DFT results

r²SCAN+D3(BJ) run on rhombohedral InGaSeTe (R3m) finished: formation energy = -0.47 eV atom⁻¹
PBEsol run on wurtzite GaAs finished: cell parameter a = 4.010 Å, length of lattice vector c = 6.609 Å, volumetric mass density = 5.218 g/cm³, average nearest-neighbor distance = 2.461 Å, shortest center-to-vertex distance in the As coordination polyhedron = 2.461 Å, distance from As to its farthest first-shell neighbor = 2.472 Å; vs measured: a = 3.989, c = 6.564 Å (powder); GaAs (sphalerite, F-43m): density 5318 kg/m³
PET-MAD-S 1.6+D3(BJ) (machine-learned potential) run on cubic Si3N4 (Fd-3m), on the lattice of Ge3N4 finished: longitudinal wave velocity of the polycrystalline aggregate = 10.34 km/s, transverse sound velocity v_t of the polycrystalline aggregate = 7.085 km/s, Θ_D (elastic) = 1074 K; vs measured: unstrained Si3N4 (phase not stated): longitudinal speed of sound 11 km/s, transverse speed of sound 6.25 km/s (approximate), Debye temperature 1248 K
WC run on AuAgIn8 (C222) (remark: doubtful: the k-mesh, or the interpolation on it, may be too coarse) finished: mean density of states in a window of roughly ±0.2 eV centred on E_F = 0.403 states/eV per atom